DFT results

With r2SCAN+rVV10, we obtain for VMn₂KS₄ (#3) a highest magnetic moment on any atom of 3.94 μB, a J_s of 0.00 T and a ferromagnetic stabilization energy relative to the lowest competing magnetic order of -13 meV per magnetic atom.
Calculations on KHSO4 (P212121) with G0W0@r2SCAN, before the exciton yield a calculated G0W0 band gap without excitonic effects of 9.52 eV.
Calculations on ZrS2Br2 (C2/m) with r2SCAN+rVV10 yield a net spin moment of 0.00 μB per atom.
Calculations on CaCu5-type Co₅Y (double counting: fixed, kelvin: 1200) with PBEsol+DMFT at 1200 K with a fixed double counting, paramagnetic yield a DMFT bandgap E_g in the PM phase of 0.0 eV, a m*/m_DFT from DMFT of 2.04, a linear specific-heat coefficient γ (DMFT, per f.u.) of 79.7 mJ/(mol K²), a largest persistent on-site moment along one axis in the paramagnetic DMFT solution of 0.98 μB and a maximum instantaneous local moment along a single axis (DMFT) of 1.61 μB.
Calculations on ZnNa₂GeO₄ (#121) with r²SCAN yield an atomic volume of 13.0 Å^3/atom. As measured, ZnNa2GeO4 (Pc) has a volume of 13.26 Å³/atom (diffraction).
Calculations on NiRb₂F₅ (#123) (double counting: following, kelvin: 600) with PBEsol+DMFT at 600 K with no U on the anions, paramagnetic yield a DMFT bandgap E_g in the PM phase of 0.0 eV, a m*/m_DFT from DMFT of 4.5, a linear specific-heat coefficient γ (DMFT, per f.u.) of 8.0 mJ/(mol K²), a largest persistent on-site moment along one axis in the paramagnetic DMFT solution of 0.8 μB and a maximum instantaneous local moment along a single axis (DMFT) of 1.33 μB.
With a learned potential, on a structure that the potential relaxed and DFT didn't, we obtain for SnSrN₂ (#166) a V_MLIP (MLIP-relaxed geometry, not DFT-relaxed) of 14.20 Å^3/atom, a ΔE_f with both energy and relaxation from an ML potential instead of DFT of -0.397 eV per atom and an energy relative to competing phases from a machine-learning potential, on a geometry optimized with the potential but not with DFT of 67 meV atom⁻¹.
Calculations on Hf₄H₇ (#215) with r²SCAN yield a calculated density of 11.63 g/cm^3, an energy above the lowest-energy combination of other phases of 3 meV atom⁻¹, an E_coh per atom of 4.32 eV per atom and a total DOS at the Fermi energy of 0.28 per eV per atom.